compound; symmetry; system; theory; remark; top optical phonon [cm⁻¹]; observed
Mn3Au3O8; R32, No. 155; -; PET-OMat-S (machine-learned potential); without LO-TO splitting; 571; -
h-magnesium monoxide; -; -; SCAN; without LO-TO splitting; 557; MgO (rocksalt, Fm-3m): highest zone-centre phonon = 396.5 cm⁻¹ (single crystal, 295 K, infrared reflectance)
In2GaSbAs2; Imm2, No. 44; -; WC; without LO-TO splitting; 249; -
AgHg2N; P4/mmm; -; SevenNet-0 (machine-learned potential); without LO-TO splitting; 490; -
rutile tin(IV) oxide; -; +3% uniaxial strain parallel to [001]; DFT-PBEsol; without LO-TO splitting; 728; unstrained SnO2 (rutile, P42/mnm): highest zone-centre phonon = 782 cm⁻¹ (single crystal, B2g, Raman active)
NiPS3 (nickel hexathiohypodiphosphate); -; 2D sheet; PET-OMAD-S (machine-learned potential); without LO-TO splitting; 529; -
Pb2SnMg2S5; R3m, No. 160; -; PET-MAD-S 1.6 (machine-learned potential); without LO-TO splitting; 330; -
HfZrO4 (hafnium zirconate); P-4m2, No. 115; -0.8% uniaxial strain parallel to [110]; DFT-PBE; without LO-TO splitting; 647; -